Computed values

Formula, Symmetry, Case, Functional, Remark, Volume [Å³/atom], expt.
scandium thallium sulfide ScTlS2, "P63/mmc, hexagonal", -, PET-OMAD-S (machine-learned potential), -, 22.2, -
Pb6S3SeTe2, "P2/m, monoclinic", +1.5% (001) biaxial strain, PBE, -, 30.8, -
SrAg2As2, P4/nmm, -, PET-OMat-S (machine-learned potential), -, 22.7, -
CoNiSi4, P4/mmm, -, GFN1-xTB (tight binding), -, 14.2, -
ordered Sn0.125Ge0.75Si0.125, "Pm, monoclinic", -, PBE, -, 24.9, -
hcp cadmium metal, -, -, PBEsol, -, 21.1, volume 21.59 Å³/atom (diffraction)
Cu2GaAlO4, P-3m1, -, LDA, -, 10.2, -
InAlO3, P63/mmc, at 6 GPa, LDA, -, 10.4, -
lithium silver palladium hydride LiAg3Pd2H4, "Amm2, orthorhombic", -, r2SCAN, -, 11.2, -
Sc4AlN5, R-3m, -1.2% biaxial strain in the (0001) plane, PET-OMAD-S (machine-learned potential), -, 10.4, -
tantalum tungsten telluride TaWTe4, "P-6m2, hexagonal", -, LDA, -, 24.4, -
AlTlPAs, "Cc, monoclinic", -, PBEsol, -, 24.7, -
gallium aluminum nitride Ga2AlN3, "Imm2, orthorhombic", -, PET-OMat-S (machine-learned potential), -, 11.4, -
Sn4KP3O12, "R3c, rhombohedral", +2.4% (0001) biaxial strain, PBE, "doubtful: the cells may differ in a second way, such as a distortion that only some of them made, so their differences needn't come from the stated change", 19.1, "unstrained Sn4KP3O12 (R3c): volume 16.74 Å³/atom (293 K, diffraction)"
barium bismuth tantalum oxide Ba2BiTaO6, "R-3, rhombohedral", uniaxially strained by +2% along [0001], PBEsol, -, 15.8, -
zirconium titanium platinum silicide Zr2TiPtSi4, "Pm, monoclinic", -, CHGNet 0.3.0 (machine-learned potential), -, 16.5, -
Sn2GeTe3, "P-3m1, trigonal", -, r2SCAN, -, 30.5, -
HfCdAs2O8, "I-4m2, tetragonal", -2.4% (001) biaxial strain, PBEsol, -, 11.8, -
SnHg4Se4Te, "R3m, rhombohedral", -, rev-vdW-DF2, -, 25.3, -
indium gallium aluminum nitride In3Ga2AlN6, "P3m1, trigonal", -, PET-OMAD-S (machine-learned potential), -, 13.3, -
erbium chromium oxide ErCr7O12, "Im-3, cubic", -, PBE+U, -, 10.4, -
nitratine (nitrate of soda), "R-3c, rhombohedral", uniaxially strained by +1% along [11-20], r2SCAN, -, 12.1, unstrained NaNO3 (R-3c): volume 12.50 Å³/atom (diffraction)
orthorhombic LaTiO3, Pnma, -1.5% biaxial strain in the (001) plane, PET-OMat-S (machine-learned potential), -, 12.4, unstrained LaTiO3 (Pnma): volume 12.52 Å³/atom (diffraction)
ordered Ge0.5Sn0.5PbC, "Imm2, orthorhombic", -, PET-MAD-S 1.6 (machine-learned potential), -, 21.7, -